When ZnMgO2 (alloy, P63mc) is measured, the band gap is 4.5 eV (film). When ZnMgO2 [#31] is calculated with HSE06@PBE, the calculated direct gap E_g,dir is 3.659 eV. We ran PW91 on the point defect Ga_Rh in B2 rhodium aluminide [#221] (1-in-16 replacement) and found that its density of states within about 0.4 eV of the Fermi energy is 0.373 states/eV per atom. When FeB-type TiSi [Pnma] is calculated with CHGNet 0.3.0 (machine-learned potential), the atomic volume is 14.8 Å³/atom. We ran r2SCAN+rVV10 on a 2D sheet of CdCaI4 [#10] (3L) and found that its electron affinity is 4.02 eV.